Calculated properties

formula & space group & case & theory & remark & result & measured \\
\hline
tetragonal SrZrO2Te & No. 123 & - & r2SCAN+D3(BJ) & - & hole effective mass (harmonic mean over directions) 1.943 m_e; modulus of rigidity (Hill average) 51.13 GPa; Hill Young's modulus EH 130.0 GPa; elastic stiffness constant C11 242.9 GPa; elastic stiffness constant C12 107.1 GPa & - \\
orthorhombic HfWO4 & No. 31 & -1.2% isotropic strain within the (001) plane & GGA-PBE & - & maximum first-shell bond length around hafnium 2.128 Å; strain perpendicular to the (001) plane 1.536 % & - \\
cubic KFeF3 & No. 221 & - & GGA-PBE & - & near-Fermi-level density of states (DOS, window half-width ≈ 0.2 eV) 0.784 states/eV per atom; spin polarization near the Fermi level -100 %; highest spin moment of any atom 3.569 μB & ordered moment 4.4 μB (perovskite, for Fe, neutron diffraction) \\
wurtzite InN & P63mc & -1.5% biaxial strain in the (10-10) plane & GFN1-xTB (tight binding) & - & average volume per atom 17.1 A^3/atom & unstrained InN (P63mc): volume 15.39 Å³/atom (diffraction) \\
monoclinic TiTa2W2Cr & No. 12 & - & GGA-PBE & doubtful: it includes the strain energy of another functional's geometry & formation enthalpy -0.05 eV per atom & - \\
orthorhombic Pb4SSe3 & No. 25 & - & SCAN & doubtful & me* 0.16 m_e & - \\
tetragonal GeS2 & No. 122 & +2% axial strain in the [110] direction & GGA-PBE & - & E_strained − E_unstrained 0.469 meV atom⁻¹; uniaxial stress (tension positive) 0.378 GPa & - \\
TaSnS3Se & - & 2D sheet & r²SCAN & doubtful & WF 5.40 eV & - \\
spinel Sn3N4 & No. 227 & - & r²SCAN & doubtful & hole effective mass (harmonic mean over directions) 0.810 m_e & - \\
cubic NbN & No. 225 & - & r²SCAN & - & formation enthalpy -1.11 eV per atom & NbN (phase not stated): formation enthalpy -56.2 kcal/mol, or -1.22 eV/atom (298 K) \\
cubic PbZrO3 & Pm-3m & - & LDA & doubtful & hole effective mass (harmonic mean over directions) 1.609 m_e & - \\
rhombohedral InAlSb2 & No. 160 & pressure: 8 GPa & GGA-PBE & - & average volume per atom 29.2 A^3/atom & - \\
rhombohedral Pb3PtS8 & No. 166 & - & GGA-PBE & - & elastic stiffness constant C33 77.07 GPa; elastic stiffness constant C44 17.97 GPa; Poisson's ratio νH in the Hill approximation 0.250; isotropic aggregate VP 3.107 km/s; vt (polycrystal) 1.794 km/s; Debye temperature from elastic constants 199.5 K & - \\
tetragonal Mg2CrO4 & No. 139 & - & MACE-MPA-0 (machine-learned potential) & - & wavenumber of the lowest-lying optical phonon at the Brillouin zone centre (negative if imaginary) -193.5 cm-1 & - \\
orthorhombic Ba3LaAs2 & No. 71 & - & GGA-PBEsol & - & formation enthalpy -0.88 eV per atom & - \\
orthorhombic Ag2Cu2OS & No. 35 & -1% axial strain in the [100] direction & GGA-PBE & - & average volume per atom 19.1 A^3/atom & - \\